Simulation summary

| Formula | Symmetry | Case | Functional | Volume [Å3/atom] | experimental value |
|---|---|---|---|---|---|
| AlGe3Si6 | Imm2 | - | r2SCAN | 21.3 | - |
| BiInS3 | R3m | - | optB86b-vdW | 26.2 | - |
| Ba2MgTeO6 | No. 225 | - | r2SCAN | 13.5 | - |
| SrGaSiH | P3m1 | - | r2SCAN+rVV10 | 18.5 | volume 19.00 Å³/atom (diffraction) |
| Ti2GaN | P63/mmc | - | r2SCAN | 12.9 | - |
| LaRhIn | P-62m | - | PBEsol | 22.4 | - |
| Sr2Cd3P | No. 164 | - | r2SCAN | 30.4 | - |
| CuTlInGa3 | No. 129 | nonmagnetic calculation | r2SCAN | 20.8 | - |
| antimony chloride oxide | No. 12 | - | r2SCAN+rVV10 | 21.8 | SbOCl (P21/c): volume 22.66 Å³/atom (diffraction) |
| SrAl2As2 | No. 166 | - | r2SCAN+rVV10 | 24.6 | - |
| SrAg2S2 | No. 164 | - | r2SCAN | 22.3 | - |
| MgRhH | No. 139 | - | r2SCAN | 11.0 | - |
| ReZn2Ge2 | Fmmm | - | r2SCAN | 18.9 | - |
| indium monobromide | No. 63 | - | r2SCAN+rVV10 | 31.1 | volume 32.67 Å³/atom (diffraction) |
| Lu4Nb3VO16 | C2 | - | r2SCAN | 11.8 | - |
| ScGa2 | No. 74 | - | r2SCAN | 17.7 | volume 18.06 Å³/atom (diffraction) |